With evGW0@r²SCAN, we obtain for RbAgBr₂ (rubidium silver bromide) (R3̄m) (at the lattice parameters of RbKBr₂) a calculated minimum direct band gap of 4.617 eV.

Calculations on hexagonal molybdenum ditelluride (under +1.2% shear between [112̄0] and [0001]) with rVV10 yield an energy relative to the unstrained structure of 0.192 meV/atom and a shearing stress of 0.194 GPa.

Calculations on CaAuAs (calcium gold arsenide) (P6̄m2) with optPBE-vdW yield a V/N of 23.5 Å³/atom.

With HSE06, we obtain for K2HfWO6 (Fm-3m) a bulk elastic modulus of 191 GPa.

With PBEsol, we obtain for Nb5VMo2 (C2) (-4.5% uniaxial strain along [100], other dimensions held) an electronic DOS in a window of about ±0.2 eV centered on the Fermi energy of 0.930 states/eV per atom, an energy relative to the unstrained structure of 30.89 meV/atom and a uniaxial tensile stress (negative in compression) of -14.88 GPa.

Calculations on Mn₂SiMoC₄ (P3m1) with PBEsol yield a bulk elastic modulus of 208 GPa.

With PBEsol, we obtain for In₇P₅Sb₂ (R3m) a modulus of rigidity (Hill average) of 25.76 GPa, a Hill-averaged Young's modulus of 67.18 GPa, an elastic tensor component C11 of 95.30 GPa, an elastic tensor component C12 of 41.07 GPa, an elastic tensor component C13 of 33.35 GPa and an elastic tensor component C33 of 108.0 GPa.

Calculations on the Ti-Mo compound TiMo₇ (Cmmm) with EAM (force field) yield a modulus of rigidity (Hill average) of 111.6 GPa, a Hill-averaged Young's modulus of 288.8 GPa, a ν (Hill average) of 0.294, a polycrystalline P-wave velocity of 6.364 km/s, an aggregate shear-wave velocity V_S of 3.439 km/s and a Debye temperature (elastic) of 455.2 K.

With vdW-DF-cx, we obtain for GaAl2N3 (P3m1) (-1% biaxial strain in the (0001) plane) a calculated minimum direct band gap of 3.208 eV. As measured, GaAl2N3 (alloy, P63mc) has a band gap of 4.87 eV (film, optical transmittance and reflectance).

With HISS, we obtain for Hf₃Al₂B₄ (hafnium aluminum boride) (R32) (uniaxial strain ∥ [11̄00]: -1.6%) a calculated bandgap energy of 0.00 eV.

Calculations on zinc germanium arsenide (P4̄m2) with PBEsol yield an electronic DOS in a window of about ±0.2 eV centered on the Fermi energy of 0.060 states/eV per atom and a ΔE (vs. I4̄2d phase) of 23.52 meV/atom.

Calculations on the Ba-Sr-Li compound BaSrLi₄ (Immm) with PBEsol yield a lowest optical-branch frequency at the BZ center (negative for an imaginary mode) of -66.49 1/cm.

Calculations on TiSiCSn (R3m) with PBEsol (remark: doubtful: the cell is unstable against strain in DFT) yield an elastic tensor component C11 of 94.67 GPa, an elastic tensor component C12 of 79.94 GPa, an elastic tensor component C13 of 61.48 GPa, an elastic tensor component C33 of 274.8 GPa and an elastic tensor component C44 of -224.0 GPa.

With HSE06, we obtain for Cs₃RbTe₂ (cesium rubidium telluride) (P4̄m2) ((001) biaxial strain, ε = +0.75%) a calculated minimum direct band gap of 2.562 eV, an energy relative to the unstrained structure of 0.389 meV/atom and a direction-averaged in-plane stress σ_ip (positive for tension) of 0.144 GPa.

Calculations on FrPdH (francium palladium hydride) (Cmcm) with PBEsol yield a bulk elastic modulus of 20 GPa.

With HSE06, we obtain for InAl₂NAs₂ (I4̄m2) ((001) biaxial strain, ε = +1%) a calculated minimum direct band gap of 0.469 eV.